Computed values

| Compound | Symmetry | System | lab value | Method | Theoretical direct band gap [eV] |
|---|---|---|---|---|---|
| CSi9 | I-4 | - | - | AM05 | 1.058 |
| TaO2F | P4/mmm | +1.5% [110] uniaxial strain | unstrained TaO2F (perovskite-type with empty A site, Pm-3m): band gap 4.1 eV (powder, diffuse reflectance) | WC | 2.351 |
| HfSSe | P2/m | +1.5% biaxial strain in the (100) plane | - | HSE06 | 1.474 |
| Sn2Cs2Cl3Br3 | Pmm2 | -2.4% equibiaxial strain in (001) | unstrained CsSnCl1.5Br1.5 (alloy, Pm-3m): band gap 2.26 eV (diffuse reflectance) | HSE06 | 1.054 |
| PdCs2F6 | Fm-3m | - | - | PBEsol | 2.321 |
| Ta2O5 | I4/mmm | at 6 gigapascals | Ta2O5 (Amm2) at ambient pressure: band gap 4.0 eV (powder, diffuse reflectance) | r2SCAN | 2.205 |
| InGa3Al2P6 | P3m1 | - | - | HSE06+D3(BJ) | 2.159 |
| Sn3SiO8 | Pmmm | +2% equibiaxial strain in (010) | - | HSEsol | 2.061 |
| NiAs-type MgTe | - | - | MgTe (F-43m): band gap 3.5 eV (quoted in the Experimental column of Table 1) | BLYP | 1.543 |
| BaBrI | F-43m | - | BaBrI (Pnma): optical gap 5.3 eV (78 K) | HSE06 | 5.229 |
| InGaO3 | R3c | - | InGaO3 (β-Ga2O3 type, C2/m): band gap 3.3 eV (approximate) | HSE06@PBE | 3.009 |
| Ge2SbScTe5 | P3m1 | +2% [1-100] uniaxial strain, lateral dimensions fixed | - | HSE06 | 0.687 |